DFT results

When CsMnBr3 (space group P63/mmc) is calculated with revPBE, the volume is 38 Å³/atom. Experiment gives CsMnBr3 (P63/mmc) a volume of 32.76 Å³/atom (diffraction).
We ran vdW-DF-cx on beta-AuTi₃ and found that its volume is 16 Å³/atom. As measured, it has a volume of 16.54 Å³/atom (diffraction).
When Ba2InSbSe5 (space group Cmc21) is calculated with r²SCAN+D3, the volume is 30 Å³/atom. Experimentally, it has a volume of 29.56 Å³/atom (153 K, diffraction).
When CsTi3Bi5 (space group P6/mmm) is calculated with BLYP, the volume is 36 Å³/atom.
When Ga₂Y (space group P6/mmm) is calculated with HSE06+D3, the volume is 20 Å³/atom. In the lab, Ga2Y (P6/mmm) shows a volume of 21.10 Å³/atom (diffraction).
We ran optB86b-vdW on Zr2Ag (space group I4/mmm) and found that its volume is 21 Å³/atom. Experiment gives Zr2Ag (I4/mmm) a volume of 21.08 Å³/atom (diffraction).
When BaS₂Sn (space group P2₁/c) is calculated with r²SCANh, the volume is 30 Å³/atom. In experiments on it, the volume is 28.57 Å³/atom (diffraction).
When HoIr2 (space group Fd-3m) is calculated with r²SCAN+rVV10, the volume is 17 Å³/atom. As measured, it has a volume of 17.51 Å³/atom (diffraction).
We ran AM05 on CaI₂ (space group P-3m1) (remark: it relaxed far from the starting structure) and found that its volume is 64 Å³/atom.
We ran OFR2 on chalcopyrite GeP₂Zn (space group I-42d) and found that its volume is 20 Å³/atom. In experiments on it, the volume is 20.05 Å³/atom (diffraction).
When CdS₄Tm₂ thiospinel is calculated with r²SCAN+D4, the volume is 24 Å³/atom.
We ran MACE-MPA-0 (a learned potential that was trained on PBE), at its own relaxed structure and not DFT's on L12-ordered CrPt₃ and found that its volume is 15 Å³/atom. As measured, it has a volume of 14.52 Å³/atom (diffraction).
We ran r²SCAN+D4 on Heusler alloy GeRu₂Ti and found that its volume is 14 Å³/atom.
We ran r²SCAN, at 300 K with vibrations on pyrope (Al₂Mg₃O₁₂Si₃) and found that its volume is 10 Å³/atom. Experiment gives it a volume of 9.40 Å³/atom (298 K, diffraction).
When Na2Zn3(SeO3)4 (space group C2/c) is calculated with r²SCAN0, the volume is 14 Å³/atom. In the lab, it shows a volume of 14.16 Å³/atom (293 K, diffraction).
We ran PBE0 on Fe2GeO4 (space group Fd-3m) and found that its volume is 11 Å³/atom. Measurements on it find a volume of 10.63 Å³/atom (diffraction).